tetragonal YScAg (I4mm) | DFT-r2SCAN | calculated electronic band gap: 0.0 eV
Ba3Se2Te (P-3m1) | PET-OMat-S+D3(BJ) (machine-learned potential) (remark: without LO-TO splitting) | ω_max(Γ): 148 cm^-1
orthorhombic IrPt (Pmma) | DFT-PBEsol (remark: doubtful) | average Fermi velocity: 3.119 10⁵ m/s
OsRuSb4 (P2/m) | PET-MAD-S 1.6 (machine-learned potential) | volume per atom: 22 Å3/atom
orthorhombic Cs₂CuAuO₄ (Amm2) | DFT-PBEsol (remark: doubtful) | average ε∞: 3.738 | orientationally averaged refractive index in the long-wavelength limit: 1.933
β-V₂H (C2/m) | r2SCAN+SOC (remark: doubtful: it includes the strain energy of another functional's geometry) | formation energy per atom: -0.2 eV atom⁻¹
rhombohedral CdB (R-3m) | DFT-r2SCAN | density ρ: 7.446 g/cm^3 | mean NN distance: 2.256 Å | lattice constant a: 3.143 Å | unit cell dimension c: 19.28 Å | average Cd-site bond length (6 nearest neighbors): 2.699 Å
rhombohedral TeO₃ (R-3c), at 2 GPa | DFT-HSE06 | calculated direct band gap: 3.066 eV
tetragonal Zr₄MgSn (I422) | rev-vdW-DF2 (remark: doubtful: it includes the strain energy of another functional's geometry) | formation energy per atom: -0.1 eV atom⁻¹
rhombohedral Hf₂V₃Co (R-3m) | DFT-PBEsol | bulk resistivity at room temperature: 42 uOhm cm
orthorhombic In₃Al₂P₃As₂ (Imm2) | MACE-MPA-0 (machine-learned potential) | formation energy per atom: -0.3 eV atom⁻¹
Al2SiTe (I-42d) | DFT (LDA) (remark: doubtful) | CBM effective mass: 0.32 m0
trigonal Hg₃Se₂Te (P3m1) | DFT-r2SCAN (remark: without LO-TO splitting) | ω_max(Γ): 171 cm^-1
orthorhombic Ag₂SiS₃ (Cmc2₁) | MACE-MPA-0 (machine-learned potential) | volume per atom: 22 Å3/atom
rhombohedral SnGeSeTe (R3m), at 0.5 GPa | DFT-r2SCAN | ΔV/V0: -1.681 %
cubic Sc₃SiC (Pm-3m) | MACE-MPA-0 (machine-learned potential) | volume per atom: 17 Å3/atom
tetragonal MgLaPd₂Ga (I-4m2) | DFT-PBEsol | compression modulus: 91 GPa
trigonal ZrPtSe₂Te₂ (P3m1), +1.5% uniaxial strain along [11-20] | r2SCAN+D3(BJ) | avg. transverse strain εT: -0.445 %
tetragonal AgPbSeF (P4/nmm), -1.5% biaxial strain in the (001) plane | DFT (LDA) | average ε∞: 11.08 | orientationally averaged refractive index in the long-wavelength limit: 3.329
rhombohedral InN (R3m) | r2SCAN+D3(BJ) | volume per atom: 15 Å3/atom; vs expt.: InN (P63mc): volume 15.39 Å³/atom (diffraction)
ferroelectric NaNO₂ | DFT (LDA) | formation energy per atom: -1.1 eV atom⁻¹; vs expt.: formation enthalpy -359 kJ/mol, or -0.93 eV/atom (rhombic, 298 K)
Heusler TaNi₂Ga | WC | volume per atom: 13 Å3/atom; vs expt.: volume 13.05 Å³/atom (diffraction)
NbV3O10 (Pm) | DFT (LDA) | calculated electronic band gap: 1.4 eV
tetragonal Lu₂SbO₂ (I4/mmm) | DFT-r2SCAN | formation energy per atom: -2.9 eV atom⁻¹
monoclinic MgSnO₃ (P2₁/m), on the lattice of MgGeO3 | r2SCAN+D3(BJ) | lowest optical phonon frequency at Γ (imaginary shown as negative): -40.22 cm^-1
tetragonal GaAlN₂ (P4/mmm), at 3 GPa | PET-OMat-S (machine-learned potential) | lowest optical phonon frequency at Γ (imaginary shown as negative): 224.8 cm^-1
hexagonal TaMo₂C₃ (P-6m2) | SevenNet-l3i5 (machine-learned potential) | formation energy per atom: -0.2 eV atom⁻¹
In2Ga2Al3Sb7 (R3m) | DFT-r2SCAN (remark: without LO-TO splitting) | ω_max(Γ): 326 cm^-1
Rb2AuI (P4/mmm) | HSE12s | calculated electronic band gap: 1.7 eV
Mg3CdTe4 (P-43m) | DFT (LDA) | calculated direct band gap: 1.641 eV; vs expt.: Mg3CdTe4 (alloy, F-43m): band gap 2.8 eV (film)
tetragonal LiNaO (P4/nmm) | DFT-r2SCAN | calculated electronic band gap: 3.0 eV
chalcopyrite BeSiN2 (I-42d), +2% biaxial strain in the (110) plane, other dimensions held | DFT-r2SCAN | energy relative to the unstrained structure: 11.98 meV/atom | avg. in-plane stress (+ = tension): 11.46 GPa